We ran MACE-MPA-0 (machine-learned potential) on CsSnI2Br perovskite (space group P4/mmm, #123) and found that its volume is 47 Å³ per atom.

When RbNaCuBr4 (space group I-4m2, #119) is calculated with DFT (PBEsol), the volume is 35 Å³ per atom.

When Ca2ZrTiO6 (space group P4/mmm, #123) is calculated with SevenNet-l3i5 (machine-learned potential), the volume is 13 Å³ per atom.

We ran DFT (PBEsol) on Ti4Si3Ge (space group P2/m, #10) and found that its volume is 15 Å³ per atom.

We ran MACE-MPA-0 (machine-learned potential) on MgZn4O5 (space group I-4) and found that its volume is 12 Å³ per atom.

When Cd4Hg4S7Se (space group Pm, #6) (+1% biaxial strain in the (001) plane) is calculated with Stillinger-Weber (force field), the volume is 26 Å³ per atom.

When Ta2Nb3C5 (space group R-3m, #166) (-0.5% biaxial strain in the (0001) plane) is calculated with DFT (PBE), the volume is 11 Å³ per atom.

We ran MACE-MPA-0 (machine-learned potential) on PbMgS2 (space group P3m1, #156) and found that its volume is 29 Å³ per atom.

When FeB-type HfSi (+1% biaxial strain in the (001) plane) is calculated with SevenNet-0 (machine-learned potential), the volume is 17 Å³ per atom. In experiments on unstrained HfSi (Pnma), the volume is 16.97 Å³/atom (diffraction).

We ran PBE+D3(BJ) on ZnAl2GeO6 (space group P-3m1) and found that its volume is 11 Å³ per atom.

When Zn3S2Se (space group Cm) (-0.8% uniaxial strain along [100]) is calculated with PET-MAD-S 1.6 (machine-learned potential), the volume is 21 Å³ per atom.

When zinc-blende AgBr (+1% biaxial strain in the (001) plane) is calculated with DFT (PBE), the volume is 31 Å³ per atom. Measurements on unstrained AgBr (Fm-3m) find a volume of 24.07 Å³/atom (diffraction).